Calculations on Pb4SeS3 (space group Pm-3m, #221) with PET-OMAD-S (machine-learned potential) yield an atomic volume of 26.4 Å³/atom.
With MACE-MPA-0 (machine-learned potential), we obtain for BiCsO3 (space group Pm-3m, #221) an atomic volume of 17.7 Å³/atom.
With DFT (PBEsol), we obtain for V3Si4As2 (space group C222) an atomic volume of 13.2 Å³/atom.
Calculations on Al2PAs (space group Cm, #8) with PET-OMAD-S (machine-learned potential) yield an atomic volume of 21.6 Å³/atom.
Calculations on Sn2SiGeO8 (space group P1) with MACE-MPA-0+D3(BJ) (machine-learned potential) yield an atomic volume of 14.9 Å³/atom.
Calculations on tetragonal Cu3Ba2YO6 (space group P4/mmm, #123) with DFT (r2SCAN) yield an atomic volume of 14.7 Å³/atom. As measured, it has a volume of 14.75 Å³/atom (diffraction).
Calculations on ScZn2Te3H (space group P-6m2) with DFT (PBEsol) yield an atomic volume of 19.9 Å³/atom.
With MACE-MPA-0 (machine-learned potential), we obtain for Al5GaAs6 (space group P31m) an atomic volume of 23.6 Å³/atom.
Calculations on Y2PN (space group P4/mmm, #123) with DFT (r2SCAN) yield an atomic volume of 19.0 Å³/atom.
With PBE+D3(BJ), we obtain for In2SbI (space group P63mc) an atomic volume of 40.1 Å³/atom.
Calculations on TiO (space group P-6m2) with MACE-MPA-0 (machine-learned potential) yield an atomic volume of 9.6 Å³/atom. In experiments on TiO (Fm-3m), the volume is 9.89 Å³/atom (diffraction).
Calculations on B3 aluminium phosphide with MACE-MPA-0+D3(BJ) (machine-learned potential) yield an atomic volume of 20.1 Å³/atom.